Simulation summary

At the r2SCAN meta-GGA level, CaSb2O6 (R3) (no spin) shows a volume of 15 Å³/atom. In the lab, CaSb2O6 (P-31m) shows a volume of 13.27 Å³/atom (294 K, diffraction).

According to RPBE, the (110) surface plane of L21 Pd2HfAl has an adsorption energy of C by RPBE of 1.56 eV.

According to GGA-PBE, the (010) surface plane of B1 Mo1 Si1 (Cmcm) has a surface energy of 1.6 J/m2.

According to GGA-PBE, δ-AuSn (P63/mmc) has a calculated band gap of 0.0 eV. When it is measured, the band gap is 0 eV (B8_1, a metal, no gap).

According to r2SCAN+rVV10, the (001) surface of α-PbO (P4/nmm) has a semilocal ionisation energy of 4.28 eV and a semilocal electron affinity of 2.90 eV.

At the r2SCAN meta-GGA level, delafossite AgAlO2 (R-3m) shows a net magnetic moment of 0.0 μB/atom.

According to HSE06 with charge correction, and PBE+U band edges corrected to HSE06, C-doped Ga32In4N36 has a level above the valence edge of 0.8661 eV and a luminescence energy of 1.49 eV.

At the rev-vdW-DF2 level, Bi4 Se1 Sn2 Te1 (R3m) shows a formation energy of -0.2 eV/atom.

At the r2SCAN+rVV10 level, LiTiTe2 (P-3m1) (remark: the magnetic order is undecided) shows a largest atomic moment of 0.92 μB, a magnetisation of 0.12 T, a size of the spin polarisation at Fermi level of 99 % and a lead of parallel spins over the best other order of 2 meV per magnetic atom.

At the r2SCAN+rVV10 level, S3 Y2 (Pnma) shows a formation energy of -2.4 eV/atom. In experiments on S3 Y2 (P21/m), the formation enthalpy is -1180 kJ/mol, or -2.446 eV/atom (298 K).

At the VASP (mBJ) level, a 0.65 µm GeSi film with a doping density of 1 × 10^15 cm^-3 shows a breakdown voltage of 20.9 V, an electrons' drift velocity at breakdown of 0.786 10⁷ cm/s and a field at which holes ionise 10⁴ times per cm of 0.316 MV/cm.

According to r2SCAN meta-GGA, F6 Mg1 Pd1 (R-3) has a net magnetic moment of 0.0 μB/atom.

According to r2SCAN+rVV10, Hf2 In1 Te4 (R3m) has a net magnetic moment of 0.0 μB/atom.

At the HSE06, with the vacuum from r2SCAN+rVV10 level, the (110) surface plane of In2 Mg1 O10 Te2 (P42/mnm) shows an ionisation energy by HSE06 of 9.48 eV and an electron affinity by HSE06 at the most stable face of 6.53 eV.

At the DFT code (PBEsol) level, HfO2: polar orthorhombic HfO2 with 1 C and 3 Si added, and 3 Hf removed, structure 4134d1 shows an energy from the start of -1.12 eV.

At the r2SCAN with independent particles and G0W0's gap, at long wavelengths level, Ca5 Hf4 O16 Sr3 (C2) (gap: G0W0, wavelength: 589, thickness: 500) shows a long-wave refractive index by independent particles of 1.80 and a long-wave birefringence by independent particles of 0.010.